CSe2 (P42/mnm), pressure: 0.5 GPa / PET-OMat-S+D3(BJ) (machine-learned potential) (remark: doubtful: it relaxed to a cell whose proportions differ from the given one's by over 8%) / average volume per atom: 28 Å³/atom
B4P3Bi (I-42m) / GFN1-xTB (tight binding) / average volume per atom: 14 Å³/atom
Sc4BiSe3 (Pmmm), +1.2% uniaxial strain along [010] / r2SCAN / average volume per atom: 22 Å³/atom
V2IrNi2Si4 (P3m1), ε_[0001] = +1%, uniaxial / SevenNet-l3i5 (machine-learned potential) / average volume per atom: 14 Å³/atom
CrAg5P (P4/mmm) / PBEsol (remark: not the ground state) / average volume per atom: 17 Å³/atom
Nb3CrAl2Si2 (P3m1) / HSE06 / average volume per atom: 17 Å³/atom
MnNiS2 (P-4m2) / rev-vdW-DF2 / average volume per atom: 16 Å³/atom
Pb3Ge5Se2Te6 (Cm), ε_[100] = +0.5%, uniaxial / PBEsol / average volume per atom: 28 Å³/atom
GeO2 (C2/m) / SevenNet-0 (machine-learned potential) / average volume per atom: 22 Å³/atom [measured: GeO2 (P42/mnm): volume = 9.23 Å³/atom (diffraction)]
CuSn (P6/mmm) / PBEsol / average volume per atom: 19 Å³/atom [measured: CuSn (P63/mmc): volume = 19.33 Å³/atom (diffraction)]
K2ScInO4 (P-6m2), biaxial ε_∥ = +2%, (0001) plane / HSE06 / average volume per atom: 15 Å³/atom
W2N3Cl3 (Pm) / r²SCAN+rVV10 / average volume per atom: 17 Å³/atom
WSn2S4Se2 (P-6m2) / rev-vdW-DF2 / average volume per atom: 23 Å³/atom
La3Au3Bi4 (I-43d) / PBEsol / average volume per atom: 27 Å³/atom
tetragonal CaTiO3 (I4/mcm), -1.5% biaxial strain in the (001) plane / rigid-ion Morse (force field) / average volume per atom: 11 Å³/atom [measured: unstrained CaTiO3 (I4/mcm): volume = 11.76 Å³/atom (298 K, diffraction)]
chalcopyrite CuInS2 (I-42d), +3% uniaxial strain along [100] / PBEsol / average volume per atom: 21 Å³/atom [measured: unstrained CuInS2 (I-42d): volume = 21.22 Å³/atom (diffraction)]